Computed values

r²SCAN gives Fe3 Hf1 (R3̄m, rhombohedral) (remark: doubtful) a cell parameter a of 5.533 Å and a c-axis length of 19.16 Å.

PET-OMat-S (machine-learned potential) gives Gd1 Ge2 Y1 (Amm2, orthorhombic) ((100) in-plane biaxial strain of +0.5%) a strain energy of 0.516 meV/atom and a mean biaxial stress (tension positive) of 0.696 GPa.

GGA-PBE predicts that O4 Te1 Zn1 (P2/c, monoclinic) has an enthalpy of formation of -1.1 eV atom⁻¹.

DFT-LDA predicts that La1 Nb1 O6 Sr2 (Pmm2, orthorhombic) (remark: doubtful) has a hole conductivity effective mass (directional harmonic mean) of 2.724 m0.

PBE0@PBE gives Al4 Ga1 In1 N6 (P3m1, trigonal) a calculated Eg^dir of 3.283 eV.

GGA-PBEsol predicts that K2 O7 Zn6 (P4₂/mnm, tetragonal) (remark: doubtful: the cells may differ in a second way, such as a distortion that only some of them made, so their differences needn't come from the stated change) has a hole conductivity effective mass (directional harmonic mean) of 1.073 m0.

PET-OMAD-S (machine-learned potential) gives Ca2PbO4 (Pbam) an atomic volume of 14 Å^3/atom. As measured, it has a volume of 13.73 Å³/atom (diffraction).

GGA-PBE predicts that Cl6 K1 Li1 Mo1 (F4̄3m, cubic) has an electronic density of states near the Fermi level (within about 0.2 eV) of 0.502 states/eV per atom, a spin polarization near EF of 100 % and a maximum atom-resolved spin moment of 1.890 Bohr magnetons.

PBE+D3 predicts that rock salt NaF (remark: without LO-TO splitting) has an ω_max(Γ) of 245 cm⁻¹. In the lab, it shows a highest zone-centre phonon of 250.5 cm⁻¹.

GGA-PBE predicts that Al3 In2 N6 Y1 (Cm, monoclinic) ((001) in-plane biaxial strain of -1%) has a calculated electronic band gap of 1.6 eV.

GGA-PBEsol gives C2 Ge2 Si3 Sn1 (Pmm2, orthorhombic) a cell parameter a of 3.778 Å, a cell length b of 6.453 Å, a c-axis length of 5.346 Å, a mass per unit volume of 4.743 g/cm³, a mean nearest-neighbor separation of 2.077 Å and a shortest center-to-vertex distance in the C coordination polyhedron of 1.902 Å.

GGA-PBEsol gives O4 Ta1 Y1 (P4̄m2, tetragonal) (remark: doubtful) a conduction-band effective mass of 0.65 m0.